Simulation summary

- TaCrNiB₂ [Imm2, No. 44]: DFT-r2SCAN formation enthalpy -0.51 eV per atom
- Lu₄N₃ [I4̄3m, No. 217]: DFT-PBEsol formation enthalpy -1.66 eV per atom
- Tl₄In₈Sn₃Te₁₉ [C2, No. 5]: r2SCAN+rVV10 formation enthalpy -0.34 eV per atom
- Ni₇O₈ [Cmmm, No. 65]: r2SCAN+U formation enthalpy -1.14 eV per atom
- AgCuHgZnBr₆ [C2, No. 5]: r2SCAN+rVV10 formation enthalpy -0.59 eV per atom
- FePd3 [P63/mmc]: DFT-r2SCAN formation enthalpy -0.15 eV per atom [lab value: FePd3 (Pm-3m): formation enthalpy -63.99 kJ/mol (high-temperature direct synthesis calorimetry)]
- ZnNi₃O₇ [R3̄, No. 148]: DFT-r2SCAN formation enthalpy -1.03 eV per atom
- Li₃NiIr₅Zn [Amm2, No. 38]: DFT-r2SCAN formation enthalpy -0.14 eV per atom
- Bi2FeTa3O12 [Pc]: r2SCANh formation enthalpy -2.45 eV per atom
- V7SbO20 [P1]: r2SCAN+rVV10 formation enthalpy -2.35 eV per atom
- BaAcN₄ [C2/m, No. 12]: DFT-r2SCAN formation enthalpy -0.75 eV per atom
- Cs₂Zn₃Se₄ [Ibam, No. 72]: DFT-HSE06 formation enthalpy -1.07 eV per atom
- tin dioxide (SnO₂) [Pbca, No. 61]: DFT-r2SCAN formation enthalpy -1.81 eV per atom [lab value: SnO2 (rutile, P42/mnm): formation enthalpy -138.8 kcal/mol, or -2.006 eV/atom]
- MgZr₃N₄ [I4/mmm, No. 139]: DFT-r2SCAN formation enthalpy -1.80 eV per atom
- CaMnAlF₇ [P2/m, No. 10]: DFT-PBEsol formation enthalpy -3.24 eV per atom
- Ba3Ca2Ge2N6 [C2/m]: DFT-r2SCAN formation enthalpy -0.81 eV per atom